DFT results

| crystal | space group | system | functional | remark | result | experiment |
|---|---|---|---|---|---|---|
| zircon-type ScPO4 | I41/amd | +1% biaxial strain in the (001) plane, other dimensions held | rSCAN | - | hole mass (harmonic mean over directions) 2.464 m_e | - |
| calcite-type GaBO3 | - | - | CHGNet 0.3.0 (machine-learned potential) | without LO-TO splitting | highest zone-center phonon frequency 1086 cm⁻¹ | - |
| YLuAl2O6 | P-3m1 | under 5 GPa pressure | DFT-PBEsol | - | lattice constant a 3.367 Å; lattice constant c 11.29 Å; density 6.197 g/cm³; mean distance to the nearest neighbour 1.910 Å | - |
| ordered Sn0.125Si0.875C | R3m | uniaxial strain ∥ [11-20]: +2% | DFT-PBE | doubtful: the gap is so narrow that the bands may be inverted | mean electron effective mass 0.42 electron masses | - |
| GeSc2Se2Te2 | I-4m2 | - | revPBE | - | volume 27.7 Å³ per atom | - |
| SnZnO2 | P4mm | - | PBE+D3(BJ) | - | lowest optical phonon at the zone centre (negative if imaginary) 144.7 cm⁻¹ | - |
| LiAg2Sb | Fm-3m | - | DFT-PBE | without LO-TO splitting | highest zone-center phonon frequency 224 cm⁻¹ | - |
| In2PCl | P-6m2 | - | rev-vdW-DF2 | - | density 3.558 g/cm³; mean distance to the nearest neighbour 2.666 Å; lattice constant a 4.180 Å; lattice constant c 18.26 Å; mean distance from the In site to its 3 nearest neighbours 2.666 Å | - |
| W3MoSe7Te | Cm | - | optB88-vdW | doubtful: it includes the strain energy of another functional's geometry | formation energy -0.50 eV per atom | - |
| InGaNAs | R3m | - | DFT-PBEsol | doubtful: the k-mesh, or the interpolation on it, may be too coarse | density of states within about 0.2 eV of the Fermi level 0.112 states/eV per atom | - |
| Rb2PbO3 | Cmcm | - | SevenNet-0 (machine-learned potential) | - | lowest optical phonon at the zone centre (negative if imaginary) -66.82 cm⁻¹ | - |
| GeS | - | 2D sheet | DFT-PBE | - | lattice constant a 3.632 Å; lattice constant b 4.538 Å; mean distance to the nearest neighbour 2.425 Å; height between the outermost atoms 2.572 Å | - |
| stishovite (SiO2) | - | - | GW (G₀W₀@PBEsol) | - | theoretical band gap 8.45 eV | optical gap = 8.75 eV (single crystal, 290 K, optical absorption threshold) |
| gamma-P3N5 | - | under 4 GPa pressure | HSE06@PBE | - | theoretical smallest direct gap 4.703 eV | - |
| In2HfZrSi2 | P-3m1 | - | DFT-PBE | - | lattice constant a 4.817 Å; lattice constant c 5.820 Å; density 7.887 g/cm³; mean distance to the nearest neighbour 2.824 Å; shortest distance from Si to its first shell of neighbours 2.782 Å; longest distance from Si to its first shell of neighbours 3.158 Å | - |
| SnSi5Ge6 | Cm | - | PBE0@PBE | - | theoretical smallest direct gap 1.439 eV | - |
| cubic BaSnO3 | Pm-3m | Amm2 starting geometry | GW (G₀W₀@PBE) | - | theoretical band gap 2.06 eV | band gap = 3.0 eV |
| WSeO6 | P4mm | in the WMoO6 lattice | DFT-PBEsol | - | mean distance from the Se site to its 5 nearest neighbours 1.814 Å | - |
| NiCu2 | C2/m | - | DFT-PBEsol | doubtful | density of states within about 0.2 eV of the Fermi level 0.717 states/eV per atom | - |
| HgZn3S3Te | Cm | - | PBE+D3 | - | formation energy -0.55 eV per atom | - |
| BaCaHf2O6 | P4/mmm | under 3 GPa pressure | DFT-PBE | - | mean electron effective mass 0.49 electron masses | - |
| Li2AgCl3 | Immm | +2.4% biaxial strain parallel to (100) | r²SCAN+D3(BJ) | - | theoretical band gap 3.25 eV | - |
| CdZn2S2Se | P3m1 | -2.4% biaxial strain parallel to (0001) | mBJ | - | mean electron effective mass 0.24 electron masses | - |
| CrTeO6 | P4mm | at 5 GPa | PET-MAD-S 1.6 (machine-learned potential) | - | volume 12.5 Å³ per atom | - |
| CaHfMoO6 | F-43m | - | PET-MAD-S 1.6 (machine-learned potential) | without LO-TO splitting | highest zone-center phonon frequency 958 cm⁻¹ | - |
| AgSn | P3m1 | - | PET-OMAD-S (machine-learned potential) | - | formation energy 0.07 eV per atom | - |
| Sr3Ca3Au2Hg2 | Amm2 | - | DFT-PBE | - | theoretical band gap 0.00 eV | - |
| CaCo2Zn9 | P6/mmm | -3.6% biaxial strain parallel to (0001) | DFT-PBEsol | - | strain normal to the (0001) plane 7.976 % | - |
| WSSe | Cm | -0.8% biaxial strain parallel to (100) | PET-MAD-S 1.6+D3(BJ) (machine-learned potential) | - | volume 19.1 Å³ per atom | - |
| Hf3CN | R-3 | - | PET-OMat-S (machine-learned potential) | - | elastic constant C44 105.8 GPa | - |
| Ti3P-type Nb3Si | P4_2/n | - | DFT-PBEsol | - | volume 16.6 Å³ per atom | volume = 16.95 Å³/atom (diffraction) |
| InGaPAs | I2_12_12_1 | uniaxial strain ∥ [010]: -0.5% | HSE06@PBE | - | theoretical band gap 1.12 eV | - |